Computed values

hexagonal zirconium monoxide (P-62m), +0.5% biaxial strain in the (0001) plane | r2SCAN | atomic volume 13.0 Å3/atom; vs experiment: unstrained ZrO (Fm-3m): volume 12.33 Å³/atom (diffraction)
ordered Mg0.5Cd0.5S0.5Se0.5 (R3m) | r2SCAN | atomic volume 25.7 Å3/atom
Fe7Mn (Cmmm) | MACE-MPA-0 (machine-learned potential) | Voigt–Reuss–Hill shear modulus 89.58 GPa | polycrystalline Young's modulus (Hill) 227.5 GPa | Poisson's ratio (Hill) 0.270 | longitudinal acoustic velocity (polycrystalline average) 5.992 km s⁻¹ | transverse acoustic velocity v_T in polycrystalline form 3.365 km s⁻¹ | Debye temperature from elastic wave velocities 491.1 K
Pb3GeO (Pm-3m) | PBEsol | atomic volume 24.0 Å3/atom